formula	space group	system	functional	remark	result	measured
cubic Rb3(SeO4)F	P-43m, no. 215	-	DFT-r2SCAN	-	volumetric mass density 3.64 g/cm3; E_compound − E_competing phases 22 meV atom⁻¹; cohesive energy of the solid 3.71 eV per atom	-
tetragonal Zn5O4Cl2	P-4m2, no. 115	-	DFT-HSE06	-	calculated E_g 2.62 eV	-
cubic In2Ge2O7	-	-	a calculation of effective masses (r2SCAN on HSE06's structure, without spin-orbit coupling)	-	absolute VBM offset between spin channels 0.00 eV	-
cubic MoTc	Pm-3m, no. 221	-	DFT-r2SCAN	-	E_f 0.07 eV per atom	-
tetragonal CaNi2P2	I4/mmm, no. 139	-	PBEsol, harmonic	-	softest optical mode frequency at q = 0 in GGA-PBEsol (negative if unstable) 141 cm⁻¹; ω_max(Γ) (PBEsol, no NAC) 380 cm⁻¹; PBEsol-calculated frequency of the lowest-lying cell-doubling phonon (negative for an unstable mode) 106 cm⁻¹; most negative imaginary-mode wavenumber calculated with the PBEsol functional (0 if none) 0 cm⁻¹; highest phonon frequency calculated with PBEsol 382 cm⁻¹; mean vibrational frequency calculated with the PBEsol functional 234 cm⁻¹	-
ZnC2	P-6m2	-	r2SCAN+rVV10	-	solar-weighted absorptance of a planar surface 51 %; localized surface plasmon resonance quality factor −ε_1/ε_2 at 633 nm 0.00; reflectivity at 633 nm 27 %; polarization-dependent reflectance difference (633 nm) 21 points	-
Sr(OCN)2	Fdd2	-	DFT-HSE06	-	calculated E_g 6.64 eV	-
orthorhombic SrCaZnBiAs	Ima2, no. 46	-	DFT-HSE06	-	net magnetic moment μ 0.00 μ_B/atom	-
CaAg5P	P4/nmm	-	DFT-r2SCAN	-	calculated E_g 0.00 eV	-
orthorhombic KCu2S2	Pnnm, no. 58	-	rev-vdW-DF2	-	mean atomic volume 22.9 A^3/atom	-
Mg3BN3	P63/mmc	-	r2SCAN+rVV10	-	volumetric mass density 2.43 g/cm3; cohesive energy of the solid 4.80 eV per atom	density = 2.4 g/cm³ (hexagonal, Mg3BN3(I), low-pressure phase, calculated from lattice parameters)
orthorhombic BaAuPbSn	Cmcm, no. 63	-	DFT-PBEsol	-	net magnetic moment μ 0.00 μ_B/atom	-
RbGeI3	R3c	-	DFT-HSE06	-	calculated E_g 1.30 eV	-
anhydrite (CaSO4)	Cmcm, no. 63	-	DFT-r2SCAN	without LO-TO splitting	highest Γ-point phonon frequency 1151 cm⁻¹	highest zone-centre phonon = 1160 cm⁻¹ (Raman)
tetragonal NiCuAl2Si2	P-4m2, no. 115	-	phonons alone in PBEsol, at 300 K	-	electronic mean free path ℓ at T = 300 K 27.7 nm	-
AcRhIn5	P4/mmm	-	DFT-PBEsol	-	electron-phonon resistivity at 300 K 14.9 μΩ cm	-
hexagonal CsLiTe	P63/mmc, no. 194	-	DFT-HSE06	-	calculated E_g 2.74 eV	-
hexagonal SrYPd4Ga2	P-6m2, no. 187	wavelength: 800, thickness: 10	DFT-PBEsol	-	b* value 5; CIELAB chroma C*_ab 9; solar-weighted absorptance of a planar surface 37 %; visible light transmission (VLT) at 10 nm film thickness 45 %; photon-energy span of the hyperbolic band 0.00 eV; polarization-dependent reflectance difference (800 nm) 43 points	-
rhombohedral Sr2BiSbO6	R-3, no. 148	-	DFT-r2SCAN	-	DOS effective mass of electrons m_de 1.00 m0; electron effective mass in the lightest direction 0.49 m0; maximum directional electron effective mass 0.49 m0; energy separation to the next conduction band at the CBM 1.77 eV; m*_DOS,h 3.80 m0; hole effective mass in the lightest direction 1.17 m0	-
monoclinic NbSbO4	C2/c, no. 15	-	DFT-HSE06	-	calculated smallest direct gap 2.64 eV; volumetric mass density 5.65 g/cm3; E_compound − E_competing phases 16 meV atom⁻¹	NbSbO4 (Pna21): band gap = 3.1 eV (powder, diffuse reflectance); NbSbO4 (stibiocolumbite, Pna21): density = 5.728 g/cm³ (calculated from X-ray cell)
trigonal Hf2N2S	P-3m1, no. 164	-	DFT-HSE06	-	calculated smallest direct gap 2.98 eV; volumetric mass density 9.74 g/cm3; E_compound − E_competing phases 17 meV atom⁻¹	-
orthorhombic SrI2	Pnma, no. 62	-	r2SCAN+rVV10	-	mean atomic volume 45.9 A^3/atom	volume = 42.38 Å³/atom (diffraction)
LiIrSn4	I4/mcm	-	DFT-r2SCAN	-	average C_abs/V of a small sphere in water (λ = 700–1350 nm) 2.3 μm² per μm³; average C_abs/V of a small sphere in water (λ = 400–700 nm) 9.7 μm² per μm³	-
orthorhombic La3BN	Cmcm, no. 63	-	DFT-PBEsol	-	mean atomic volume 21.3 A^3/atom	-